Computed values

Formula; Space group; Case; Method; Remark; Result; experimental value
Li7Cu; Fmmm; -; HSE; -; volume 17.8 Å³ per atom; -
Fe2Pt2CoNi2; C2/m; -; PBEsol+DMFT; -; "largest lasting moment of a d shell in the paramagnet 2.430 μB; largest instantaneous moment of a d shell 2.714 μB"; -
GaAl5P4As2; Cm; -2% biaxial strain in the (001) plane; DFT-LDA; -; "hole mass (harmonic mean over directions) 0.354 m_e; energy relative to the unstrained cell 8.109 meV/atom; mean in-plane stress, positive in tension -3.208 GPa"; -
Mn6FeGaO2; Fm-3m; -; GGA-PBEsol; doubtful: the run may have ended in a false, metastable or unconverged electronic or spin state; "density of states within about 0.2 eV of the Fermi level 0.869 states/eV per atom; spin polarisation near the Fermi level -10.65 %; largest spin moment on one atom 2.891 μB"; -
TaHf2S2Se4; P3m1; -; r²SCAN+rVV10; -; formation energy -1.41 eV per atom; -
CsRb2AsO4; I-42m; -; HSE; -; calculated band gap 4.91 eV; -
2H-WSe2; P63/mmc; +3.38% shear strain between [11-20] and [1-100]; HSE; -; calculated smallest direct gap 1.925 eV; unstrained WSe2 (P63/mmc): smallest direct gap 1.62 eV (300 K, piezoreflectance)
KInI3; R3; -; r²SCAN; -; formation energy -1.16 eV per atom; -
C5H10N2S2; C2/c; -; r²SCANh; -; calculated smallest direct gap 4.508 eV; -
Au2In; C2/m; -; r²SCAN-L; -; density of states within about 0.2 eV of the Fermi level 0.285 states/eV per atom; -
La2Mo4O15; P21/c; +1% biaxial strain in the (001) plane, other dimensions held; SOGGA; -; calculated band gap 3.32 eV; -
U; Im-3m; -; DFT-LDA; -; "density of states within about 0.2 eV of the Fermi level 3.572 states/eV per atom; mean Fermi velocity 3.234 10⁵ m/s"; -
D022 VPt3; I4/mmm; -1.2% biaxial strain in the (001) plane; MEAM (force field); -; volume 14.3 Å³ per atom; unstrained VPt3 (I4/mmm): volume 14.36 Å³/atom (diffraction)
Cs5AgAs2; R-3m; -; WC; -; "elastic constant C13 6.37 GPa; elastic constant C33 39.15 GPa; elastic constant C44 3.43 GPa; Poisson's ratio (Hill average) 0.335; longitudinal speed of sound in a polycrystal 2.316 km/s; transverse speed of sound in a polycrystal 1.152 km/s"; -
ZrMo2SiC4; P3m1; +0.5% biaxial strain in the (11-20) plane; GGA-PBEsol; -; "density of states within about 0.2 eV of the Fermi level 0.337 states/eV per atom; energy relative to the unstrained cell 0.452 meV/atom; mean in-plane stress, positive in tension 1.337 GPa"; -
ordered PbS0.4Se0.2Te0.4; I4mm; +2.4% biaxial strain in the (110) plane, other dimensions held; r²SCAN; -; electron effective mass 1.38 electron masses; -
TlSbF6; R-3m; started as C2/m; DD-RSH-CAM; -; calculated band gap 8.26 eV; -
BaRh2Sb2; I4/mmm; -; PET-MAD-S 1.6 (machine-learned potential); -; bulk modulus 54 GPa; -
3C-SiC; F-43m; +2% biaxial strain in the (111) plane, other dimensions held; AM05; -; static dielectric constant 10.6; unstrained SiC (3C, F-43m): static permittivity 10
AlB2-type NbB2; P6/mmm; +3.6% biaxial strain in the (10-10) plane, other dimensions held; SG4; -; calculated band gap 0.00 eV; unstrained NbB2 (AlB2 type, P6/mmm): band gap 0 eV (a metal, no gap)
FePdNi; Ama2; -; EAM (force field); doubtful: it relaxed to a cell whose proportions differ from the given one's by over 8%; lowest optical phonon at the zone centre (negative if imaginary) 54.47 cm⁻¹; -
Sc4LiCu2Zn; R-3m; -; PET-MAD-S 1.6 (machine-learned potential); -; bulk modulus 79 GPa; -
Mg2AlTaO6; R3; -; MACE-MPA-0 (machine-learned potential); -; "elastic constant C44 90.98 GPa; Poisson's ratio (Hill average) 0.272; longitudinal speed of sound in a polycrystal 7.381 km/s; transverse speed of sound in a polycrystal 4.131 km/s; elastic Debye temperature 627.3 K"; -
Ca2CrO3Br; P4/nmm; -; rVV10; "not the ground state; doubtful"; electron effective mass 1.37 electron masses; -
TiTa5NiPt; Pmm2; -; r²SCAN+rVV10; -; density of states within about 0.2 eV of the Fermi level 0.629 states/eV per atom; -
Hf3RhMn2Al3; P-62m; -; GGA-PBEsol; -; "transverse speed of sound in a polycrystal 2.210 km/s; elastic Debye temperature 293.5 K"; -
ZnTe; P63/mmc; at 4 GPa; AM05; -; volume 26.0 Å³ per atom; ZnTe (F-43m) at ambient pressure: volume 28.22 Å³/atom (diffraction)
delafossite AgAlO2; R-3m; -2.4% uniaxial strain along [1-100], other dimensions held; DFT-LDA; -; "energy relative to the unstrained cell 6.579 meV/atom; uniaxial stress, positive in tension -8.514 GPa"; -
Mg4YSe5; I4/mmm; on the lattice of Mg4ScSe5; HSE; -; density of states within about 0.2 eV of the Fermi level 0.151 states/eV per atom; -
V2Cr3Ru; R-3m; on the lattice of Ta2Cr3Ru; PBEsol+DMFT; -; "largest lasting moment of a d shell in the paramagnet 0.671 μB; largest instantaneous moment of a d shell 2.070 μB; mass enhancement of the quasiparticles 1.515"; -
K3AlF6; I4/mmm; -; r²SCAN; -; formation energy -3.37 eV per atom; K3AlF6 (I41/a): formation enthalpy -3330 kJ/mol (298 K, thermochemical tables)
Mn2GeBr6; P-31c; -; r²SCAN+rVV10; -; magnetic moment 1.11 μB per atom; -